Simulation summary

Within r²SCAN+rVV10, cesium scandium hafnium selenide (CsScHf$_3$Se$_8$) (P-3m1) is found to have an E$_{form}$ of -1.66 eV per atom.
Within r²SCAN+rVV10, LiRh5In6 (Pmmn) is found to have a mass per unit volume of 10.22 g cm⁻³, an E$_{hull}$ (compound itself excluded from the hull) of 6 meV atom⁻¹, a cohesive energy (E$_{coh}$) of 4.37 eV per atom and a DOS at E$_F$ of 0.35 per eV per atom.
A (041)-oriented surface of hafnium telluride (HfTe$_5$) (Cmcm) was studied in r²SCAN+rVV10, where its surface formation energy equals 0.23 J m-2.
A (10-11)-oriented surface of aluminum telluride (Al$_2$Te$_3$) (P6$_1$) was studied in r²SCAN+rVV10 (remark: perhaps lowered by a distortion), where its surface formation energy equals 0.55 J m-2.
Within r2SCAN, zirconium tantalum tungsten carbide (Zr$_2$TaW$_2$C$_5$) (P3m1) is found to have a magnetization M of 0.00 Bohr magnetons per atom.
AgAuSc2O4 (P-6m2) was studied in HSE06, where its theoretical electronic band gap equals 2.61 eV.
A neutral Te vacancy in Ca4Sb2Te (I-42d) was studied in r²SCAN+rVV10, where its net magnetic moment of the vacancy supercell relative to the pristine supercell equals 0.00 Bohr magnetons.
Within r²SCAN+rVV10, a (101)-oriented surface of lead titanium sulfide (Pb$_2$TiS$_4$) (Pbam) is found to have a surface formation energy of 0.35 J m-2.
Within r2SCAN, ordered In$_2$Se$_{1.5}$S$_{1.5}$ (I4$_1$md) is found to have a magnetization M of 0.00 Bohr magnetons per atom.
manganese iron cobalt silicide (MnFeCo$_4$Si$_2$) (P4/mmm) was studied in r2SCAN, where its volume per atom equals 10.9 Å3/atom.
Cd2Be5Te7 (I-4m2) was studied in r²SCAN+rVV10, where its volume per atom equals 25.6 Å3/atom.
In4AlN5 (C2221) was studied in r2SCAN, where its bulk elastic modulus equals 152 GPa.
A (10-2)-oriented surface of Bi$_3$AsS$_6$ (P2$_1$/m) was studied in r²SCAN+rVV10 (remark: the crystal distorts in a learned potential), where its CBM depth below vacuum (semi-local functional) equals 4.90 eV and its semilocal ionization energy equals 5.62 eV.
zinc-blende AlN was studied in HSE06, where its E$_{form}$ equals -1.49 eV per atom. As measured, AlN (P63mc) has a formation enthalpy of -318 kJ/mol (298 K, Kubaschewski thermochemical tables).
He in an interstitial position (He$_{i}$) in YHf$_2$Zr$_{10}$C$_8$O$_8$ (C2/m) was studied in r2SCAN, where its ΔV on adding one He atom equals 2.4 Å3.
intermetallic Ti$_3$Al (P6$_3$/mmc) was studied in r2SCAN, where its E$_{form}$ equals -0.30 eV per atom. When it is measured, the formation enthalpy is -96 kJ/mol, or -0.25 eV/atom.